Calculated properties

Ti3TaSi4 (Pm) by r2SCAN meta-GGA => ΔEf -0.7 eV/atom
MgBe3Te2Se2 (Pmn21) by r2SCAN+rVV10 => E_compound − E_competing phases 57 meV/atom
CaSc2O3F (Cmcm), (130) surface by DFT (PBEsol) => surface energy 1.0 J m⁻²
NbB3O6 (Pm) by r2SCAN meta-GGA => ΔEf -2.4 eV/atom
AgIn5Te4Se4 (P-42m) by r2SCAN+rVV10 => crystal density 5.65 g/cm^3, E_compound − E_competing phases 11 meV/atom, E_coh per atom 3.16 eV/atom
Co24Pt5 (I-43m) by r2SCAN meta-GGA => crystal density 11.76 g/cm^3, E_compound − E_competing phases 43 meV/atom, E_coh per atom 4.93 eV/atom, density of states at the Fermi level 0.87 per eV per atom
Sr3Fe2O7 (I4/mmm) by r2SCAN+U => crystal density 5.41 g/cm^3, density of states at the Fermi level 0.093 per eV per atom
UB2 (P6/mmm) by DFT (PBEsol) => ΔEf -0.6 eV/atom [measured: formation enthalpy = -0.5681 eV/atom (298.15 K, fluorine combustion calorimetry)]
NbW8Cd (C2/m) by r2SCAN meta-GGA => theoretical band-gap energy 0.0 eV
Sc2PtGe6(150) surface (Cmmm) by r2SCAN meta-GGA => surface energy 1.1 J m⁻²
LaYCu2O2Se2 (Pmma) by HSE06 hybrid DFT => ΔEf -2.2 eV/atom
NiGeTe (P213) by r2SCAN meta-GGA => bulk elastic modulus 98 GPa